Computed values

- TaYN₂O in P4mm, lattice parameters set to LaTaN₂O values: HSE12 calculated band gap 2.02 eV; vs experimental value: unstrained TaYN2O (alloy, Pnma): band gap = 2.1 eV (diffuse reflectance)
- Ni12AlP3 in P4/mmm, +1.6% biaxial strain in the (100) plane: HISS calculated band gap 0.00 eV
- scandium(III) sulfide (Sc₂S₃) in Fddd, (001) biaxial strain, ε = -1.2%: r2SCAN meta-GGA hole mass (harmonic mean over directions) 0.505 m_e, energy relative to the unstrained cell 2.579 meV/atom, mean in-plane stress, positive in tension -1.645 GPa
- Ti2NbSnS8 in P2/m, on the lattice of Hf2NbSnS8: rVV10 density of states within about 0.4 eV of the Fermi level 0.350 states/eV per atom
- Nb₂SSi in P6₃/mmc: DFT (PBEsol) calculated band gap 0.00 eV
- C4H20B4Cl2N2O6 in P-1, at 1 GPa: rVV10 volume 8.8 Å³ per atom
- Pd₃Si in Pm3̄m: DFT (PBEsol) (remark: without LO-TO splitting) highest zone-center phonon 249 cm⁻¹
- Al₃CuRh₄ in Pmmm, pressure: 4.5 GPa: r2SCAN meta-GGA lattice constant a 2.951 Å, lattice constant b 4.166 Å, lattice constant c 8.333 Å, density 9.015 g/cm³, mean distance to the nearest neighbour 2.526 Å, shortest distance from Rh to its first shell of neighbours 2.515 Å